Task: estimate the PBE result for Mg2TiSnO6 [No. 146].
Answer: conduction-band effective mass 0.80 m_e

Task: estimate the PBEsol result for wurtzite ZnTe [P63mc].
Answer: conduction-band effective mass 0.09 m_e
As measured, ZnTe (F-43m) has an electron mass of 0.13 m_e.

Q: What does PBE give for YGaN2 [No. 115] (-2% (001) biaxial strain)?
A: The conduction-band effective mass is 0.22 m_e.

Q: What does PBE give for CuAu-ordered GaAlAs2 [No. 115] (under uniaxial strain of -0.8% in the [001] direction) (remark: doubtful)?
A: The conduction-band effective mass is 0.08 m_e.

Task: estimate the LDA result for cubic boron arsenide (under uniaxial strain of +1.5% in the [111] direction).
Answer: conduction-band effective mass 0.30 m_e

Task: estimate the r2SCAN result for zinc-blende BP [F-43m].
Answer: conduction-band effective mass 0.30 m_e
In the lab, it shows an electron mass of 0.67 m_e (zincblende, 300 K).

Q: What does PBEsol give for Ga2AlP2N [No. 119]?
A: The conduction-band effective mass is 0.15 m_e.

Task: estimate the PBE+D3(BJ) result for rutile MgF2 [P42/mnm] (-1% uniaxial strain along [001]).
Answer: conduction-band effective mass 0.53 m_e

Q: What does PBE give for Cd2BeSeTe2 [I-4m2]?
A: The conduction-band effective mass is 0.11 m_e.

Q: What does TASK give for cubic zinc sulphide (under uniaxial strain of -3% in the [001] direction)?
A: The conduction-band effective mass is 0.24 m_e.
In the lab, unstrained ZnS (cubic, F-43m) shows an electron mass of 0.34 m_e.

Q: What does SCAN give for zinc-blende CdTe [F-43m] (+0.5% biaxial strain in the (001) plane)?
A: The conduction-band effective mass is 0.08 m_e.
Experimentally, unstrained CdTe (zincblende, F-43m) has an electron mass of 0.096 m_e (298 K).

Q: What does GFN1-xTB (tight binding) give for GeC [R-3m]?
A: The conduction-band effective mass is 0.15 m_e.

Task: estimate the PBEsol result for CaAlSiH [No. 156] (-2% (0001) biaxial strain) (remark: doubtful: the gap is so narrow that the bands may be inverted).
Answer: conduction-band effective mass 0.37 m_e

Task: estimate the PBE result for half-Heusler HfPtGe.
Answer: conduction-band effective mass 1.00 m_e

Q: What does PBE+SOC give for half-Heusler HfNiSi?
A: The conduction-band effective mass is 0.64 m_e.

Q: What does TASK give for BeTe [F-43m] (-0.5% uniaxial strain along [111])?
A: The conduction-band effective mass is 0.35 m_e.

Q: What does PBEsol give for fluorite-type barium fluoride (under uniaxial strain of +3% in the [110] direction)?
A: The conduction-band effective mass is 0.48 m_e.

Task: estimate the PBEsol result for Na2HgO2 [No. 139] (-1.5% (001) biaxial strain).
Answer: conduction-band effective mass 0.62 m_e

Q: What does PBEsol give for ZnO (zinc(II) oxide) (-2.25% (0001) biaxial strain)?
A: The conduction-band effective mass is 0.13 m_e.
As measured, unstrained ZnO (hexagonal, P63mc) has an electron mass of 0.27 m_e (300 K).

Task: estimate the LDA result for cubic boron nitride (under biaxial strain of +2% in the (001) plane, other dimensions fixed).
Answer: conduction-band effective mass 0.39 m_e

Task: estimate the AM05 result for MgZnO2 [P4/mmm].
Answer: conduction-band effective mass 0.23 m_e

Task: estimate the r2SCAN result for rutile stannic oxide (-1.6% (001) biaxial strain).
Answer: conduction-band effective mass 0.22 m_e
When unstrained SnO2 (P42/mnm) is measured, the electron mass is 0.3 m_e (density-of-states).

Q: What does PBEsol give for half-Heusler ScNiSb (P = 5 GPa) (remark: doubtful: the gap is so narrow that the bands may be inverted)?
A: The conduction-band effective mass is 0.78 m_e.

Task: estimate the PBE result for ScGaN2 [No. 156] (+2% (0001) biaxial strain).
Answer: conduction-band effective mass 0.18 m_e

Q: What does r2SCAN give for GeSiO4 [I-4]?
A: The conduction-band effective mass is 0.54 m_e.

Task: estimate the PBE result for HfNiGe [No. 216] (-3.6% (001) biaxial strain).
Answer: conduction-band effective mass 0.69 m_e

Task: estimate the PBEsol result for Y2ScInN4 [No. 99].
Answer: conduction-band effective mass 0.21 m_e

Task: estimate the PBE+D3 result for hexagonal potassium antimonide.
Answer: conduction-band effective mass 0.12 m_e

Q: What does PBE give for zinc blende SiGe?
A: The conduction-band effective mass is 0.27 m_e.

Task: estimate the PBEsol result for HgMgS2 [No. 156].
Answer: conduction-band effective mass 0.11 m_e

Task: estimate the GLLB-SC result for ScAgSe2 [No. 164] (+1.5% (0001) biaxial strain).
Answer: conduction-band effective mass 0.81 m_e

Q: What does PBEsol give for Al3PN2 [No. 36]?
A: The conduction-band effective mass is 0.38 m_e.